Calculations on Cs3BAs2 (space group P21/c, no. 14) with HSE yield a calculated lowest direct bandgap of 2.30 eV.

Calculations on LaCuZnSbP (space group P3m1, no. 156) with GGA-PBE yield a calculated lowest direct bandgap of 0.64 eV.

With HSE, we obtain for BiRhTe (space group P213, no. 198) a calculated lowest direct bandgap of 0.63 eV.

Calculations on LaAgGeS4 (space group Ama2, no. 40) with HSE yield a calculated lowest direct bandgap of 2.17 eV.

Calculations on Li3Be2I7 (space group Cmce, no. 64) with HSE yield a calculated lowest direct bandgap of 4.45 eV and a bandgap calculated with spin–orbit coupling (SOC) of 4.09 eV.

Calculations on BiCd2VO6 (space group Cmc21) with HSE yield a calculated lowest direct bandgap of 3.56 eV. In the lab, it shows a band gap of 2.78 eV (powder, 295 K, diffuse reflectance).

Calculations on Dy3GaO6 (space group Cmc21, no. 36) with HSE (remark: 4f levels left out) yield a calculated lowest direct bandgap of 5.47 eV.

Calculations on NaCaP (space group Amm2) with HSE yield a calculated lowest direct bandgap of 1.97 eV.

Calculations on NaAlMo2O8 (space group P-3m1, no. 164) with HSE yield a calculated lowest direct bandgap of 5.43 eV. As measured, NaAlMo2O8 (monoclinic, C2/c) has an optical gap of 4.5 eV (ceramic, diffuse reflectance).

With HSE, we obtain for InGaS3 (space group Cmc21) a calculated lowest direct bandgap of 2.92 eV. When InGaS3 (P61) is measured, the band gap is 2.73 eV (imaging spectroscopic ellipsometry).

With HSE, we obtain for TaSbO4 (space group C2/c) a calculated lowest direct bandgap of 3.46 eV, a mass density of 7.41 g/cc and a decomposition energy (negative if stable) of -21 meV atom⁻¹. Experimentally, TaSbO4 (stibiotantalite, Pna21) has a density of 7.46 g/cm³. Experimentally, TaSbO4 (Pna21) has a band gap of 3.7 eV (powder, diffuse reflectance).

Calculations on InSbF6 (space group R-3, no. 148) with HSE yield a calculated lowest direct bandgap of 4.88 eV.

With r²SCAN, we obtain for MgAl2S4 (space group R-3m, no. 166) a calculated lowest direct bandgap of 2.69 eV. Experimentally, MgAl2S4 (Pnma) has a band gap of 4.14 eV (single crystal, 300 K, optical energy gap).

Calculations on NaZn3ScS5 (space group R3m, no. 160) with HSE yield a calculated lowest direct bandgap of 3.39 eV.

With HSE, we obtain for Rb3OCl (space group R-3c, no. 167) a calculated lowest direct bandgap of 1.82 eV.

With HSE, we obtain for HgGeF6 (space group R-3, no. 148) a calculated lowest direct bandgap of 4.96 eV.

With HSE, we obtain for ordered In0.5Al0.5Se (space group I4/mcm, no. 140) a calculated lowest direct bandgap of 0.44 eV, a mass density of 4.76 g/cc and a decomposition energy (negative if stable) of 37 meV atom⁻¹.

With HSE, we obtain for GePS (space group C2, no. 5) a calculated lowest direct bandgap of 2.72 eV.

With r²SCAN, we obtain for Li2O2 (space group P-62m, no. 189) a calculated lowest direct bandgap of 3.54 eV. Experiment gives Li2O2 (P63/mmc) an optical gap of 3.0 eV (powder, 295 K, UV/Vis diffuse reflectance).

Calculations on Y(NH2)3 (space group P21/c, no. 14) with HSE yield a calculated lowest direct bandgap of 4.07 eV.

With HSE, we obtain for NdCoO3 (space group R-3c, no. 167) (remark: 4f levels left out) a calculated lowest direct bandgap of 2.84 eV.

Calculations on TlPaO4 (space group I41/a) with r²SCAN yield a calculated lowest direct bandgap of 2.14 eV.

Calculations on Sr3Sn2GeTe6 (space group Pm, no. 6) with HSE yield a calculated lowest direct bandgap of 1.12 eV.

With HSE, we obtain for Li2BeZnAs2 (space group P-4m2) a calculated lowest direct bandgap of 1.82 eV.